DFT results

Crystal  Symmetry  System  experiment  Functional  Remark  Result
α-potassium hydrogen fluoride  -  -  volume 13.68 Å³/atom (diffraction)  HSE06  -  V/N 13.9 Å³ per atom
CdCs2Ge3Se8  P2_12_12_1, orthorhombic  -  volume 31.10 Å³/atom (293 K, diffraction)  PBE+D3  -  V/N 30.8 Å³ per atom
zircon-type scandium orthophosphate  I4_1/amd, tetragonal  -  -  r2SCAN+rVV10  -  maximum Gamma-point phonon wavenumber with the LO-TO correction 1208 cm^-1
rock-salt PbSe  Fm-3m  -  volume 28.67 Å³/atom (298 K, diffraction)  vdW-DF2  -  V/N 32.9 Å³ per atom
Gd2Ba3P4S16  Pbcn, orthorhombic  -  a = 19.127, b = 10.28, c = 12.648 Å (293 K, diffraction, on the paper's own axes)  vdW-DF-cx  -  lattice parameter a 18.961 Å; cell parameter along the b axis 10.202 Å; unit-cell parameter c 12.577 Å
Ag2GeS3  Cmc21  on the r2SCAN structure  optical gap 2.04 eV (extrapolated as for an indirect gap, at an unstated temperature, by diffuse reflectance, on a polycrystalline sample)  HISS  -  theoretical band gap E_g 2.15 eV
NaCl-type barium monoselenide  -  at the r2SCAN+rVV10 geometry  band gap 3.6 eV  TASK  -  theoretical band gap E_g 3.50 eV
rutile MnF2  P42/mnm  -  a = 4.88 Å (rutile, X-ray diffraction)  BLYP  -  lattice parameter a 4.979 Å; unit-cell parameter c 3.339 Å
PdGd  Cmcm, orthorhombic  -  a = 3.736, b = 10.55, c = 4.548 Å (diffraction, on the paper's own axes)  AM05  -  lattice parameter a 3.715 Å; cell parameter along the b axis 10.535 Å; unit-cell parameter c 4.515 Å
γ-CuTi-type AgTi  -  -  formation enthalpy -3.199 kJ/mol, or -0.01658 eV/atom (powder, direct synthesis calorimetry)  r2SCAN  -  heat of formation -0.06 eV/atom
NiLuSi3  Cmmm, orthorhombic  -  -  AM05  -  speed of sound for longitudinal waves 6.16 km s⁻¹; transverse acoustic velocity 3.66 km s⁻¹; Θ_D 485 K
Bi3CsSe5  Pnma, orthorhombic  -  -  PBEsol  -  theoretical smallest valence-to-conduction band separation at the same k-point 1.04 eV
K  Im-3m  -  longitudinal speed of sound 2.23 km/s (298 K), transverse speed of sound 1230 m/s (at 12 MHz), Debye temperature 90 K (approximate value)  r2SCAN+D3  -  speed of sound for longitudinal waves 2.49 km s⁻¹; transverse acoustic velocity 1.24 km s⁻¹; Θ_D 93.1 K
BiTeI  P3m1  -  -  HSE06  -  V/N 42.8 Å³ per atom
α-Bi2O3  P21/c  -  formation enthalpy -137.1 kcal/mol, or -1.189 eV/atom (291 K)  HSE06  -  heat of formation -1.10 eV/atom
CoNb2O6  Pbcn  -  volume 11.32 Å³/atom (diffraction)  HSEsol  -  V/N 11.0 Å³ per atom
TiRu2Ge  Fm-3m, cubic  -  -  BEEF-vdW  -  heat of formation -0.69 eV/atom
L12 Pt3Co  -  -  a = 3.831 Å (Cu3Au (L1_2) type, ordered at 700 C)  rev-vdW-DF2  -  lattice parameter a 3.866 Å
type-I clathrate Cu3Ba4Ge20  -  -  volume 22.53 Å³/atom (diffraction)  r2SCAN+rVV10  -  V/N 22.3 Å³ per atom
ilmenite (ferrous titanate)  -  -  -  PBE+U  in its own antiferromagnetic order  net magnetization 0.00 μB per atom
Cs2ZnSn3Se8  P212121  -  a = 7.815, b = 12.653, c = 18.375 Å (293 K, diffraction, on the paper's own axes)  LDA  -  lattice parameter a 7.658 Å; cell parameter along the b axis 12.110 Å; unit-cell parameter c 18.044 Å
pyrite FeS2  Pa-3  -  a = 5.42 Å (C2 (pyrite type), diffraction)  revPBE  -  lattice parameter a 5.434 Å
chalcopyrite LiGaTe2  I-42d  -  -  PBE0  -  heat of formation -0.77 eV/atom
B33 PtHf  -  -  PtHf (Pm-3m): volume 16.85 Å³/atom (diffraction)  r2SCAN+rVV10  -  V/N 18.4 Å³ per atom